HSE06 gives Rb2WO2F4 (C2/m) (on the lattice of K2WO2F4) a calculated lowest direct bandgap of 4.245 eV. HSE06 gives LaNaO₂ (R3̄m, No. 166) (lattice fixed to that of LaCuO₂) a calculated lowest direct bandgap of 3.093 eV. HSE06 gives zirconium molybdate (C2/c, No. 15) (uniaxial strain ε = -1.5% along [001]) a calculated lowest direct bandgap of 4.487 eV. PBEsol predicts that MgCd2S3 (P-3m1) (-1.5% biaxial strain in the (0001) plane) has a calculated lowest direct bandgap of 1.376 eV. r2SCAN+rVV10 gives Sr₂Sb₂O₂S₃ (C2/m, No. 12) (-1.2% (001) biaxial strain) a calculated lowest direct bandgap of 1.478 eV. When unstrained Sr2Sb2O2S3 (P21/c) is measured, the band gap is 2.44 eV (powder, diffuse reflectance). HISS predicts that Zn2SnSiAs4 (I-42m) has a calculated lowest direct bandgap of 1.159 eV. HSE06+D3(BJ) gives InGa7Se6S2 (P3m1) a calculated lowest direct bandgap of 1.766 eV. LDA gives Cd₄STe₃ (R3m, No. 160) (remark: doubtful: the gap is so narrow that the bands may be crossed or inverted) a calculated lowest direct bandgap of 0.131 eV. PBE0 predicts that GaPSSe₃ (P1, No. 1) has a calculated lowest direct bandgap of 3.721 eV. GW (G₀W₀@r2SCAN) gives Au₃NbSe₂Te₂ (Cmm2, No. 35) (lattice fixed to that of Ag₃NbSe₂Te₂) a calculated lowest direct bandgap of 1.881 eV. revTPSS gives In₂GaAlN₄ (P4̄2m, No. 111) (-2% (001) biaxial strain) a calculated lowest direct bandgap of 0.683 eV. HSE06 gives MgCd3S3Se (P3m1) a calculated lowest direct bandgap of 2.007 eV. HISS gives Al₂GeS (I4̄2d, No. 122) a calculated lowest direct bandgap of 2.391 eV and a hole effective mass (harmonic mean over directions) of 0.542 m_e. r2SCANh gives Pb4SSe2Te (R3m) a calculated lowest direct bandgap of 1.866 eV. WC gives anatase-type TaNO a calculated lowest direct bandgap of 1.911 eV. Measurements on TaNO (C2/m) find a smallest direct gap of 2.59 eV (powder, optical). PBEsol gives geikielite (magnesium titanate) (R3̄, No. 148) a calculated lowest direct bandgap of 3.608 eV. Measurements on it find a band gap of 3.7 eV (298 K).